Calculated properties

wurtzite zinc(II) sulfide (10-10) (P6_3mc, hexagonal), film 16.4 angstroms in thickness by DFT (PBEsol) → mean distance to the nearest neighbour 2.287 Å, distance between the film's outermost nuclei 14.54 Å, shortest distance between two atoms 2.197 Å
NbTa4HfC6 (P2/m, monoclinic), oxygen at the carbon position (O_C) (site 1 of 4), site fraction 1/12 by vdW-DF (remark: doubtful: it includes the strain energy of another functional's geometry) → substitution energy -2.21 eV
Pt3Te5Se (R3, rhombohedral) by PBE+D3(BJ) (remark: doubtful) → density of states within about 0.4 eV of the Fermi level 0.366 states/eV per atom
Al4InP3As2 (010) (Cm, monoclinic), film 6.0 angstroms in thickness by DFT (PBE) → mean distance to the nearest neighbour 2.401 Å, distance between the film's outermost nuclei 4.796 Å, shortest distance between two atoms 2.339 Å
ZnI2 (zinc diiodide) (P4_2/nmc, tetragonal), atomically thin sheet, 2L by DFT-LDA → cleavage energy 0.16 J/m2
CSi3 (P3m1), (11-20) surface, 3.4 Å film by RPBE → electron affinity 4.36 eV
WMoSe4 (Pmma), sheet, 2 layers by HSE06@PBE → calculated smallest direct gap 1.793 eV; vs experiment: bulk WMoSe4 (alloy, P63/mmc): smallest direct gap = 1.6 eV (80 K, reflectance)
PtSe2 (platinum(IV) selenide), atomically thin sheet by DFT-LDA (remark: doubtful: the average over energy may be far from the value at the Fermi level itself, and can even change the other way) → density of states within about 0.4 eV of the Fermi level 0.015 states/eV per atom
InGaSbBi (R3m, rhombohedral) by DFT-LDA → lowest optical phonon at the zone centre (negative if imaginary) 30.49 cm⁻¹
ordered Hf0.5Ti1.5N (010) (Amm2, orthorhombic), film 3.5 angstroms in thickness by DFT (PBE) (remark: doubtful: it includes the strain energy of another functional's geometry) → surface energy 2.25 J/m2
AlGaS3 (100) (C2/m, monoclinic), film 22.7 angstroms in thickness by PBEsol+D3 → ionization energy 6.10 eV
CdSnTe2 (11-20) (R-3m, rhombohedral), film 4.4 angstroms in thickness by WC → calculated band gap 0.83 eV
MoW2 (110) (Cmme, orthorhombic), film 3.8 angstroms in thickness by DFT (PBE) → density of states within about 0.2 eV of the Fermi level 1.051 states/eV per atom
GeSb2Te4, sheet by DFT-LDA (remark: doubtful) → ionization energy 4.80 eV
Ga2NAs (11-20) (P3m1, trigonal), film 7.2 angstroms in thickness by DFT (PBEsol) → ionization energy 4.97 eV
NbTaHf2B8 (Pmmm, orthorhombic) by SevenNet-0 (machine-learned potential) → volume 9.6 Å³/atom
CoCs3F6 (110) (Fm-3m, cubic), film 6.8 angstroms in thickness by r2SCAN meta-GGA (remark: not the ground state) → net moment 0.40 μB/atom
alpha-CTa2 (P-3m1), (11-20) surface, 7.7 Å film by DFT (PBEsol) → calculated band gap 0.00 eV; vs experiment: bulk CTa2 (P-3m1): band gap = 0 eV (a metal, no gap)
MoWTe2Se2, atomically thin sheet by HSEsol (remark: doubtful: this k-mesh is coarse for a metal) → work function 4.72 eV
BiSbTe3 (P21/m), sheet, 2 layers by PBE+D3(BJ) → electron affinity 4.34 eV
AlInO3 (Cm, monoclinic) by PBEsol+D3(BJ) (remark: doubtful: it includes the strain energy of another functional's geometry) → energy of formation -2.24 eV/atom
Zn3Hg2SeTe4 (010) (Imm2, orthorhombic), film 6.5 angstroms in thickness by DFT-LDA → ionization energy 5.02 eV
ZrHfSSe2Te, atomically thin sheet by DFT (PBEsol) → energy of mixing from Hf2SSe2Te and Zr2SSe2Te as such sheets -0.716 meV/atom
W2S3Se (Pm), sheet, 2 layers by HSE06@PBE → calculated band gap 1.94 eV
Pt2Mo-type Ni2V (010), film 8.9 angstroms in thickness by PET-OMat-S (machine-learned potential) → surface energy 2.81 J/m2
SnSi2N4 (Pm) by r2SCAN meta-GGA → mean electronic relative permittivity 4.753, long-wavelength refractive index (mean over directions) 2.180
Al2PAs (P3m1), (11-20) surface, 3.9 Å film by DFT (PBE) → electron affinity 3.79 eV
ordered W0.5Mo0.5O3 (Pm, monoclinic), niobium at the tungsten position (Nb_W), site fraction 1/4 by LDA+U (remark: doubtful) → net spin moment of the cell 0.320 μB, largest spin moment on one atom 0.032 μB
InGaAlP3 (Imm2) by DFT (PBEsol) (remark: doubtful) → mean electron mass 0.17 m_e
CsICl2 (R-3m), (11-20) surface, 12.0 Å film by DFT-LDA → mean distance to the nearest neighbour 2.764 Å, distance between the film's outermost nuclei 9.271 Å, shortest distance between two atoms 2.532 Å
MgSiO3 (magnesium metasilicate) (C2/m, monoclinic) by DFT (PBEsol) → calculated smallest direct gap 4.602 eV; vs experiment: MgSiO3 (enstatite, Pbca): band gap = 8.8 eV (300 K, normal-incidence specular reflectance)
SnSi5C6 (P3m1, trigonal), aluminum at the silicon position (Al_Si) (site 1 of 5), site fraction 1/15 by DFT (PBEsol) (remark: doubtful) → net spin moment of the cell 0.003 μB, largest spin moment on one atom 0.001 μB